GFN1-xTB (tight binding) gives rutile TiO2 [P42/mnm] (+1.5% biaxial strain in the (001) plane, other dimensions held) a calculated min. direct gap of 1.515 eV. Measurements on unstrained TiO2 (rutile, P42/mnm) find a smallest direct gap of 3.2 eV. AM05 predicts that LiNaNb2Se6 [R32] (remark: doubtful) has an electronic density of states near the Fermi level (within about 0.2 eV) of 0.213 states/eV per atom. r2SCAN predicts that AgInTe2 [P-42_1m] (ε_biax = +1.5% in the (100) plane) has a unit cell dimension c of 4.441 Å, a ρ_calc of 6.743 g/cm^3, an average nearest-neighbor distance of 2.871 Å, a d_min(In–first shell) of 2.969 Å, a largest In–ligand distance in the first coordination shell of 3.137 Å and a relative change in the (100) interplanar spacing of -1.727 %. When unstrained AgInTe2 (chalcopyrite, I-42d) is measured, the density is 6.08 g/cm³. PBEsol gives S3Se2Zn5 [R3m] a calculated min. direct gap of 1.395 eV. PBE+D3(BJ) gives TaWSe2Te2 [P-6m2] a formation energy per atom of -0.38 eV per atom. r2SCAN+D3(BJ) gives SSnTe [P3m1] a unit cell dimension a of 3.885 Å, a unit cell dimension c of 25.07 Å, a ρ_calc of 5.643 g/cm^3, an average nearest-neighbor distance of 2.748 Å, a d_min(S–first shell) of 2.631 Å and a largest S–ligand distance in the first coordination shell of 2.651 Å. r2SCAN predicts that CrN2Nb [P4/mmm] has an electronic density of states near the Fermi level (within about 0.2 eV) of 0.466 states/eV per atom, an average Fermi velocity of 5.706 10⁵ m/s, a spin polarization near the Fermi level of 18.45 % and a largest local magnetic moment (spin contribution) of 3.062 μB. PBEsol gives Li2NbO6Ta [Fm-3m] (P = 7.5 GPa) (remark: doubtful) a m_e* of 0.38 mₑ. rev-vdW-DF2 gives InGa4YN6 [P3m1] a calculated electronic band gap of 0.71 eV. r2SCAN predicts that BaHfO6SrTi [Cm] (uniaxial strain ε = -2% along [001]) has a unit cell dimension a of 9.870 Å, a cell length b of 5.752 Å, a unit cell dimension c of 5.605 Å, a ρ_calc of 6.939 g/cm^3, an average nearest-neighbor distance of 2.139 Å and a d_min(Ba–first shell) of 2.789 Å. rSCAN gives Ag8S [Immm] (initial space group Imm2) a calculated electronic band gap of 0.00 eV. GW (G₀W₀@PBE) gives AlAsIn2P2 [Cm] (uniaxial strain ε = +2% along [010]) a calculated min. direct gap of 1.559 eV. SCAN predicts that AgIn [P3m1] (uniaxial strain ε = +1.6% along [0001]) has an average Fermi velocity of 9.784 10⁵ m/s, a strain energy of 0.835 meV/atom and a σ (uniaxial, tension positive) of 0.559 GPa. r2SCAN predicts that TaTiW2 [Pmmm] has an electronic density of states near the Fermi level (within about 0.2 eV) of 1.182 states/eV per atom and an average Fermi velocity of 4.615 10⁵ m/s. HSE06+D3(BJ) gives N2ScY [P-6m2] (P = 5 GPa) a calculated electronic band gap of 1.48 eV. r2SCAN+rVV10 gives CoNi2Cu [R3m] a total magnetic moment per atom of 0.77 μ_B/atom. r2SCAN predicts that a sheet of Se4SnZr has a work function φ of 6.12 eV. PBE gives O9Pb3TiZr2 [Amm2] (P = 6 GPa) an average volume per atom of 13.6 A^3/atom. PBEsol predicts that CaCu5-type Co5La (P = 12 GPa) has an average volume per atom of 12.8 A^3/atom. Experimentally, Co5La (P6/mmm) at ambient pressure has a volume of 14.96 Å³/atom (diffraction). PET-MAD-S 1.6 (machine-learned potential) gives TaTe4 [P4/mcc] (-2.4% biaxial strain in the (001) plane) a wavenumber of the lowest-lying optical phonon at the Brillouin zone centre (negative if imaginary) of 53.62 cm^-1. PBE predicts that ScPb2NbO6 [Amm2] (-3% biaxial strain in the (100) plane) (remark: doubtful) has a m_e* of 1.00 mₑ. PBEsol predicts that CSiTi2 [Pmm2] (ε_biax = +1.6% in the (001) plane) has a largest Ti–ligand distance in the first coordination shell of 2.222 Å and a relative change in the (001) interplanar spacing of -1.068 %. rSCAN gives S3SeTeZn5 [Imm2] a formation energy per atom of -0.84 eV per atom. PBEsol predicts that AlSbP2Br2 [P2/m] (at 3 GPa) has a unit cell dimension a of 4.553 Å, a cell length b of 3.825 Å, a unit cell dimension c of 7.614 Å, a ρ_calc of 4.689 g/cm^3, an average nearest-neighbor distance of 2.440 Å and a d_min(P–first shell) of 2.115 Å. PBEsol gives delta-Al3Ni2 a calculated electronic band gap of 0.00 eV. rev-vdW-DF2 predicts that SSe3VW [P3m1] has a ρ_calc of 7.122 g/cm^3, an average nearest-neighbor distance of 2.473 Å, a unit cell dimension a of 3.274 Å, a unit cell dimension c of 12.65 Å and an average nearest-neighbor distance at the 6-coordinate V site of 2.431 Å. revPBE+D3(BJ) gives Li2NO2P [Cmc2_1] (ε_biax = +3% in the (010) plane) (remark: doubtful) an orientationally averaged effective hole mass (harmonic average) of 5.865 mₑ. rSCAN gives NiSc [Pm-3m] an electronic density of states near the Fermi level (within about 0.2 eV) of 0.620 states/eV per atom and an average Fermi velocity of 6.483 10⁵ m/s. r2SCAN predicts that Nb2O9Pb3Zr [P4/mmm] (ε_biax = +1% in the (001) plane) has an electronic density of states near the Fermi level (within about 0.4 eV) of 0.299 states/eV per atom, a strain energy of 2.888 meV/atom and a mean in-plane stress σ_∥ (positive = tensile) of 3.596 GPa. rev-vdW-DF2 predicts that MoNbSSe3 [P3m1] has an average volume per atom of 20.8 A^3/atom. HSE06@PBE predicts that CdSSe3Zn3 [R3m] has a calculated electronic band gap of 2.17 eV. PBE gives hexagonal CsMgCl3 [P63/mmc] (+0.5% biaxial strain in the (0001) plane) (remark: without LO-TO splitting) an ω_max(Γ) of 361 cm^-1.